Simulation summary

CuSn3Zn2O6 [No. 35] by r2SCAN+D3(BJ) (remark: doubtful: the gap is so narrow that the bands may be inverted) -> hole mass (harmonic mean over directions) 0.682 m_e
CTe2 [No. 60], biaxially strained by +1.6% in the (001) plane, cell otherwise fixed by r²SCAN -> calculated smallest direct gap 1.304 eV
SnSi5C6 [No. 146], -1% axial strain in the [0001] direction by LDA -> hole mass (harmonic mean over directions) 0.634 m_e
SO2 [Aea2] by r2SCAN+D3(BJ) -> electron effective mass 2.41 m_e
LaMnSbO6 [No. 149], (0001) biaxial strain, ε = -1% by mBEEF -> largest spin moment on one atom 2.786 μB
Co3Si [No. 225], constrained to the Ru3Si lattice by TASK -> density of states within about 0.2 eV of the Fermi level 0.927 states/eV per atom, mean Fermi velocity 2.779 10⁵ m/s, spin polarisation near the Fermi level -73.18 %, largest spin moment on one atom 2.154 μB
Nb6GaCo [No. 200] by PBEsol -> magnetic moment 0.05 μB/atom
MnB [No. 141] by r²SCAN -> volume 8.4 Å³/atom [expt.: MnB (Pnma): volume = 8.58 Å³/atom (diffraction)]